Simulation summary

## CrC6O6 (Pnma)
rVV10 results
lattice parameter along the a axis: 11.404 Å
b: 10.860 Å
c-axis lattice parameter: 6.156 Å
expt.: a = 11.474, b = 10.894, c = 6.189 Å (11 K, diffraction, on the paper's own axes)

## ferroelectric LiTaO3 (R3c)
vdW-DF2 results
lattice parameter along the a axis: 5.237 Å
c-axis lattice parameter: 14.123 Å
expt.: a = 5.155, c = 13.784 Å (undoped, melt Li/Ta 0.951, powder X-ray diffraction)

## RuO2 (Pa-3)
BEEF-vdW results
lattice parameter along the a axis: 4.901 Å
expt.: a = 4.859 Å (time-of-flight neutron powder diffraction)

## PbB4O7 (Pmn21)
vdW-DF3-opt2 results
lattice parameter along the a axis: 10.864 Å
b: 4.465 Å
c-axis lattice parameter: 4.257 Å
expt.: a = 10.86, b = 4.463, c = 4.251 Å (293 K, diffraction, on the paper's own axes)

## tetragonal scheelite BiVO4
PBE+D3 results
lattice parameter along the a axis: 5.134 Å
c-axis lattice parameter: 11.670 Å
expt.: a = 5.147, c = 11.722 Å (tetragonal scheelite type)

## tetragonal TiRh
PBEsol results
lattice parameter along the a axis: 2.923 Å
c-axis lattice parameter: 3.378 Å
expt.: a = 2.95, c = 3.36 Å (tetragonally distorted CsCl type)

## MgGa2S4 (C2/c)
HSE06 results
lattice parameter along the a axis: 12.935 Å
b: 22.674 Å
c-axis lattice parameter: 6.418 Å
unit cell parameter beta: 108.37 °

## melilite-type Ca2MgSi2O7
PBE+D3 results
lattice parameter along the a axis: 7.832 Å
c-axis lattice parameter: 4.997 Å
expt.: a = 7.843, c = 5.01 Å (melilite, 298 K, X-ray diffraction)

## orthorhombic ZnSb (Pbca)
OFR2 results
lattice parameter along the a axis: 6.156 Å
b: 7.656 Å
c-axis lattice parameter: 8.046 Å
expt.: a = 6.218, b = 7.741, c = 8.115 Å (diffraction, on the paper's own axes)

## inverse Heusler Fe2CoSi (F-43m)
r²SCAN+rVV10 results
lattice parameter along the a axis: 5.551 Å
expt.: a = 5.64 Å (polycrystal, 295 K, powder X-ray diffraction)

## rocksalt RbCl
PBE0 results
lattice parameter along the a axis: 6.655 Å
expt.: a = 6.57 Å (NaCl structure)

## Ag2GeS3 (Cmc21)
optB88-vdW results
lattice parameter along the a axis: 11.846 Å
b: 7.064 Å
c-axis lattice parameter: 6.544 Å
expt.: a = 11.788, b = 7.075, c = 6.343 Å (300 K, synchrotron powder XRD, on the paper's own axes)

## ThOTe (P4/nmm)
r2SCAN results
remark: it relaxed far from the starting structure
lattice parameter along the a axis: 4.041 Å
c-axis lattice parameter: 8.969 Å
expt.: a = 4.12, c = 7.56 Å (PbFCl type, X-ray diffraction)

## RbTiO(PO4) (Pna21)
PBEsol results
lattice parameter along the a axis: 12.958 Å
b: 6.505 Å
c-axis lattice parameter: 10.568 Å
expt.: a = 12.963, b = 6.503, c = 10.562 Å (293 K, diffraction, on the paper's own axes)

## LaNiC2 (Amm2)
LAK results
lattice parameter along the a axis: 4.051 Å
b: 4.580 Å
c-axis lattice parameter: 6.234 Å
expt.: a = 3.96, b = 4.564, c = 6.203 Å (orthorhombic Amm2, powder XRD, on the paper's own axes)

## VOCl (Pmmn)
LAK results
lattice parameter along the a axis: 3.360 Å
b: 3.770 Å
c-axis lattice parameter: 8.004 Å
expt.: a = 3.3, b = 3.78, c = 7.91 Å (diffraction, on the paper's own axes)